Calculated properties

At the r2SCAN meta-GGA level, BaAu2Al2 (P4/nmm) shows a mean atomic volume of 23 Å³/atom.
According to DFT (PBEsol), URe2 (P63/mmc) (+2% uniaxial strain along [0001]) has a mean atomic volume of 18 Å³/atom. As measured, unstrained URe2 (P63/mmc) has a volume of 18.24 Å³/atom (diffraction).
According to DFT (PBEsol), In4Ga2Sb3As3 (P-4m2) has a mean atomic volume of 29 Å³/atom.
At the r2SCAN+D3(BJ) level, Se2S (P21) (at 8 GPa) shows a mean atomic volume of 20 Å³/atom.
According to DFT (PBEsol), AgGa4AlSe8 (P-42m) has a mean atomic volume of 24 Å³/atom.
At the r2SCAN meta-GGA level, Au5Cu3 (I4mm) (at 8 GPa) shows a mean atomic volume of 15 Å³/atom.
At the PET-MAD-S 1.6 (machine-learned potential) level, Hf3Pd2Al3 (P-62m) shows a mean atomic volume of 18 Å³/atom.
According to DFT-LDA, Au2Zn3Ga3 (R32) has a mean atomic volume of 15 Å³/atom.
At the TPSS level, Cs2LiMnCl6 (Fm-3m) shows a mean atomic volume of 26 Å³/atom.
According to DFT (PBEsol), Ir2MnZn5 (I4/mmm) has a mean atomic volume of 13 Å³/atom.
According to rev-vdW-DF2, C6N4 (P21/c) has a mean atomic volume of 15 Å³/atom.
According to PET-MAD-S 1.6+D3(BJ) (machine-learned potential), C2H9N4O4As (Cc) (at 1.5 GPa) has a mean atomic volume of 8 Å³/atom.
According to r2SCAN meta-GGA, Ba2PtF6 (I4/mmm) has a mean atomic volume of 16 Å³/atom.
At the PET-OMat-S (machine-learned potential) level, V3MnIr4 (Cmmm) shows a mean atomic volume of 14 Å³/atom.
According to DFT (PBEsol), Au2CuSn (Fm-3m) has a mean atomic volume of 17 Å³/atom.
According to DFT (PBEsol), TaNb3P8 (P1) has a mean atomic volume of 16 Å³/atom.
According to r2SCAN meta-GGA, Bi3SbO2S4 (Cm) (at 1.5 GPa) has a mean atomic volume of 22 Å³/atom.
According to DFT (PBEsol), CdMg5 (P-62m) has a mean atomic volume of 22 Å³/atom.
According to HSE06 hybrid DFT, Pb5SnSe6 (P-3m1) has a mean atomic volume of 29 Å³/atom.
According to r2SCAN meta-GGA, La2Au4Zn2AlGa (C222) has a mean atomic volume of 21 Å³/atom.
At the PET-OMAD-S (machine-learned potential) level, ScPt5In2 (I4/mmm) shows a mean atomic volume of 16 Å³/atom.
At the TPSS level, TiTaNbN3 (P3m1) shows a mean atomic volume of 10 Å³/atom.
At the r2SCAN meta-GGA level, Cu2Sc4AsPSe4 (C222) shows a mean atomic volume of 25 Å³/atom.
At the DFT (PBEsol) level, Nb8Co (I4/mmm) shows a mean atomic volume of 17 Å³/atom.
According to PET-OMAD-S (machine-learned potential), La3Cu3Sb4 (I-43d) (at 4 GPa) has a mean atomic volume of 22 Å³/atom.
At the Stillinger-Weber (force field) level, Hg5ZnSe5Te (P3) (+1% biaxial strain in the (0001) plane) shows a mean atomic volume of 28 Å³/atom.
According to DFT (PBEsol), MoAsO5 (C2/c) (at 4 GPa) has a mean atomic volume of 12 Å³/atom.
At the PET-OMat-S (machine-learned potential) level, Zn6NAsBi2 (Fm-3m) shows a mean atomic volume of 20 Å³/atom.
According to rigid-ion Morse (force field), Li2O (Pnma) (at 4 GPa) has a mean atomic volume of 7 Å³/atom. Experimentally, Li2O (Fm-3m) at ambient pressure has a volume of 8.26 Å³/atom (diffraction).
According to DFT (PBEsol), TiCoCuAl (F-43m) has a mean atomic volume of 13 Å³/atom.
At the HSE06+D3 level, SbNO2F6 (Cmmm) (at 2 GPa) (remark: doubtful: two programs disagree under rev-vdW-DF2) shows a mean atomic volume of 13 Å³/atom.
According to HSE06 hybrid DFT, PbSnO3 (R-3) (remark: doubtful: it relaxed to a cell whose proportions differ from the given one's by over 8%) has a mean atomic volume of 19 Å³/atom. Experimentally, PbSnO3 (Fd-3m) has a volume of 15.39 Å³/atom (diffraction).